First-principles data

rVV10 run on Be4 Cd1 S2 Se3 [Imm2] finished: V/N = 18.4 Å³/atom
DFT-LDA run on zirconium digermanide (ZrGe2) [Fddd] finished: V/N = 17.3 Å³/atom [observed: ZrGe2 (Cmcm): volume = 17.78 Å³/atom (diffraction)]